Simulation summary

Task: estimate the PET-OMat-S (machine-learned potential) result for LiMgPdCd [F-43m].
Answer: VRH shear modulus G 21.23 GPa, polycrystalline Young's modulus (Hill) 57.39 GPa, single-crystal elastic constant C11 73.82 GPa, single-crystal elastic constant C12 60.02 GPa, single-crystal elastic constant C44 42.99 GPa and VRH Poisson's ratio 0.352

Q: What does MACE-MPA-0 (machine-learned potential) give for CaHfPd4P4 [C2/m] (+1% uniaxial strain along [010])?
A: The strain energy E_s is 0.501 meV per atom and the σ_uniaxial (tensile > 0) is 1.013 GPa.

Task: estimate the SevenNet-l3i5 (machine-learned potential) result for rock salt PbTe.
Answer: atomic volume 35 Å3/atom
In the lab, it shows a volume of 33.61 Å³/atom (298 K, diffraction).

Task: estimate the RPBE+U result for a two-dimensional structure of CrOCl (in-plane ε_xx = ε_yy = +1.6%).
Answer: calculated bandgap 1.9 eV